First-principles data

monoclinic magnesium ditantalate in C2/m, on the lattice of MgV2O6
functional: DFT (r2SCAN)
calculated minimum direct band gap: 4.964 eV
experiment: unstrained MgTa2O6 (P42/mnm): band gap 4.28 eV (absorption edge in optical transmission)

Ta2SnO6 in C2/c, -1.5% biaxial strain in the (010) plane
functional: DD-RSH-CAM
calculated minimum direct band gap: 3.520 eV

monoclinic PtTiS2Se2 in Pm
functional: HSE12s
calculated minimum direct band gap: 0.982 eV

trigonal Mg2BaP2O8 in P-3, -3% biaxial strain in the (0001) plane
functional: TASK
calculated minimum direct band gap: 8.053 eV